First-principles data

CrLi3S2 (space group F-43m) | DFT (r2SCAN) | volume 15.8 Å³/atom
Co2O5Sr2 (space group Pbam) | r2SCAN+U | volume 12.6 Å³/atom; vs measured: Co2O5Sr2 (Ima2): volume 13.36 Å³/atom (diffraction)
BeGaLu (space group P63/mmc) | DFT (r2SCAN) | volume 17.0 Å³/atom
In2Se2Te2Zn (space group C2) | DFT (r2SCAN) | volume 31.1 Å³/atom
W3TeSe2S3 (space group Cm) | r2SCAN+rVV10 | volume 20.6 Å³/atom
FeIr2Mn (space group P4/mmm) | DFT (PBE) | volume 13.2 Å³/atom
Fe2GaMn (space group P4/mmm), NM calculation | DFT (r2SCAN) | volume 10.9 Å³/atom
As2FeKMn (space group I-4m2) | DFT (r2SCAN) | volume 22.8 Å³/atom
O6Pb3W (space group R3) | r2SCAN+rVV10 | volume 15.3 Å³/atom
MnN2Zn (space group P1) | DFT (r2SCAN) | volume 11.2 Å³/atom
RbCrCl3 (space group P63/mmc) | DFT (PBE) | volume 27.3 Å³/atom
sodium manganese trichloride (NaMnCl3) (space group R-3) | r2SCAN+U+rVV10 | volume 22.9 Å³/atom; vs measured: volume 23.36 Å³/atom (diffraction)
dibarium ferrite (Ba2Fe2O5) (space group I4/mmm) | r2SCAN+U | volume 14.6 Å³/atom
Rb2NiP2 (space group Pnma) | DFT (r2SCAN) | volume 28.6 Å³/atom
Ba2Bi5KMn2 (space group Ama2) | DFT (r2SCAN) | volume 34.4 Å³/atom
LiMnNi2O4 (space group Cmce) | r2SCAN+U | volume 9.0 Å³/atom
Fe3Co3Si2 (space group P-4m2) | r2SCAN+rVV10 | volume 10.8 Å³/atom
CaCd2Sb2 (space group P-3m1) | hybrid DFT (HSE06) | volume 29.1 Å³/atom; vs measured: volume 28.44 Å³/atom (diffraction)
BrCoI5Th (space group P21) | r2SCAN+U | volume 47.5 Å³/atom
NaSTl (space group P21/m) | r2SCAN+rVV10 | volume 25.2 Å³/atom
La2MoO6 (space group I-42m) | r2SCAN+rVV10 | volume 16.4 Å³/atom; vs measured: volume 14.85 Å³/atom (diffraction)
AcMg3N3 (space group P63/mmc) | DFT (r2SCAN) | volume 15.0 Å³/atom
BaCu2F7 (space group Imma) | DFT (r2SCAN) | volume 15.3 Å³/atom
LaSnZn (space group P-6m2) | DFT (r2SCAN) | volume 26.4 Å³/atom
Na2PdS2 (space group Cmc21) | rev-vdW-DF2 | volume 19.9 Å³/atom
ClFK2 (space group R-3m) | r2SCAN+rVV10 | volume 23.7 Å³/atom
AlP3Si (space group Pnma) | DFT (r2SCAN) | volume 18.6 Å³/atom; vs measured: volume 17.61 Å³/atom (diffraction)
AgF6FeRb (space group Pmmm) | r2SCAN+U | volume 16.1 Å³/atom
BaMnS6 (space group R-3) | DFT (r2SCAN) | volume 22.1 Å³/atom
Na2Mn5As4 (space group I-42m) | r2SCAN+rVV10 | volume 21.3 Å³/atom
KMo2O6 (space group P4/m) | DFT (r2SCAN) | volume 12.9 Å³/atom
LiN2NaTh (space group P-3m1) | HSE06+D3 | volume 13.6 Å³/atom